Computed values

When CuSn₂ZnO₄ (P4/nmm, no. 129) is calculated with PBE+D3(BJ) (remark: doubtful), the largest atomic spin magnetic moment is 0.181 μ_B. We ran DFT-PBE on NaRb₃H₄ (Pmmm, no. 47) (+0.5% uniaxial strain parallel to [010]) and found that its calculated electronic band gap is 2.38 eV. When SnSSe (P2/m) is calculated with PBE+D3(BJ) (remark: doubtful), the V/N is 24.1 Å3/atom. When Y6MoO12 (R-3) is calculated with HSE06@PBE, the calculated direct gap E_g,dir is 4.300 eV. We ran DFT-PBE on Ca₂AlVO₆ (Fm3̄m, no. 225) (at 6 GPa) and found that its calculated electronic band gap is 1.25 eV. We ran DFT-PBE on TaP (P63/mmc) (at 7.5 GPa) and found that its volume change is -3.489 %. We ran DFT-PBE on MgY₂Te₄ (P6̄m2, no. 187) ((0001) in-plane biaxial strain of -1%) and found that its minimum optical phonon frequency ω_min at the Γ point (imaginary modes negative) is 30.20 1/cm. When NaNdS₂ (R3̄m, no. 166) ((0001) in-plane biaxial strain of -0.5%) is calculated with r²SCAN0+D4, the calculated electronic band gap is 4.06 eV. We ran PBE0 on Ba2ZrTiO6 (P4/mmm) (+1.5% uniaxial strain along [110]) and found that its calculated electronic band gap is 3.96 eV. When unstrained Ba2ZrTiO6 (alloy, Pm-3m) is measured, the band gap is 3.3 eV (diffuse reflectance). When SnSi₄C₅ (I4̄m2, no. 119) is calculated with PBE0, the calculated direct gap E_g,dir is 2.790 eV. We ran DFT-r2SCAN on MgS (P3m1, no. 156) ((0001) in-plane biaxial strain of -1%) and found that its V/N is 22.4 Å3/atom. In the lab, unstrained MgS (Fm-3m) shows a volume of 17.61 Å³/atom (diffraction). When B2 CsI is calculated with GLLB-SC, the calculated direct gap E_g,dir is 7.044 eV. As measured, it has a band gap of 6.2 eV. When Ti₂GaAl (P4/mmm, no. 123) (+3% uniaxial strain parallel to [110]) is calculated with DFT-PBE, the density of states N(E) averaged over approximately E_F ± 0.2 eV is 0.832 states/eV per atom, the ⟨v_F⟩ is 3.479 10⁵ m/s, the E_strained − E_unstrained is 5.771 meV/atom and the uniaxial stress σ (positive in tension) is 3.815 GPa. When TiMo₂VTe₈ (Pm, no. 6) is calculated with PBE+D3(BJ), the calculated electronic band gap is 0.00 eV. We ran DFT (LDA) on Ba₂OCl₂ (Ibam, no. 72) and found that its V/N is 26.7 Å3/atom. When AlWMo2 (P2/m) is calculated with DFT-r2SCAN, the calculated electronic band gap is 0.00 eV. We ran r²SCAN+D3(BJ) on a sheet of As2Te3 (-0.8% biaxial strain in its plane) and found that its ionization potential is 4.74 eV. When In8GeSiO16 (P-1) (at 2 GPa) is calculated with TPSS (remark: doubtful), the directional harmonic mean hole mass ⟨1/m_h*⟩⁻¹ is 5.144 m₀. We ran DFT-PBEsol on Si₆C (R3m, no. 160) (-2.25% uniaxial strain parallel to [112̄0]) and found that its average strain perpendicular to the loading direction is 0.532 %. We ran DFT-PBE on CdMgZn₂Te₄ (Pmm2, no. 25) (+1.5% uniaxial strain parallel to [010]) and found that its V/N is 32.6 Å3/atom. When FePd3B4 (Pm) is calculated with PET-OMat-S (machine-learned potential) (remark: without LO-TO splitting), the highest optical phonon frequency at Γ is 895 1/cm. We ran DFT-PBEsol on Pb₄S₂SeTe (Cmmm, no. 65) (+1% uniaxial strain parallel to [010]) and found that its E_strained − E_unstrained is 1.108 meV/atom and its uniaxial stress σ (positive in tension) is 1.268 GPa. When Sn₃SiO₈ (C2/m, no. 12) is calculated with DFT-PBE, the V/N is 11.3 Å3/atom. When CsKCdSe₂ (P4̄m2, no. 115) is calculated with vdW-DF-C09, the G_VRH is 6.97 GPa, the E_VRH is 19.28 GPa, the elastic tensor component C11 is 36.04 GPa, the elastic tensor component C12 is 21.15 GPa and the elastic tensor component C13 is 21.12 GPa.